Simulation summary

Formula, Space group, System, Theory, Remark, ω_max(Γ) [cm-1], measured
MgHgS2, P-4m2, -, PBEsol, without LO-TO splitting, 346, -
rhombohedral CaCdC₂O₆, R3̄, -, PET-OMAD-S (machine-learned potential), without LO-TO splitting, 1391, -
beta-cristobalite-type germanium(IV) oxide, I4̄2d, -, PBEsol, without LO-TO splitting, 895, "GeO2 (rutile-type, P42/mnm): highest zone-centre phonon = 873 cm⁻¹ (300 K, micro-Raman spectroscopy)"
PtTe, P-6m2, -, PET-OMat-S (machine-learned potential), without LO-TO splitting, 64, "PtTe (R-3m): highest zone-centre phonon = 185.1 cm⁻¹ (film, Raman)"
cubic Hf₃BPb, Pm3̄m, -, PBEsol, without LO-TO splitting, 610, -
orthorhombic TaVN₂, Pmm2, -, PBEsol, without LO-TO splitting, 648, -
hexagonal BeHfSi, P6₃/mmc, -, PBEsol, without LO-TO splitting, 692, -
Al2PAs, R-3m, -, GFN1-xTB (tight binding), without LO-TO splitting, 273, -
trigonal HfTi₂N₃, P3̄m1, -, SevenNet-0 (machine-learned potential), without LO-TO splitting, 545, -
orthorhombic HfTiC, Cmmm, -, PET-MAD-S 1.6 (machine-learned potential), without LO-TO splitting, 608, -
hcp hafnium metal, -, at 1 GPa, PBEsol, without LO-TO splitting, 108, -
tetragonal PdHg₂, P4/mmm, -, PBEsol, without LO-TO splitting, 180, -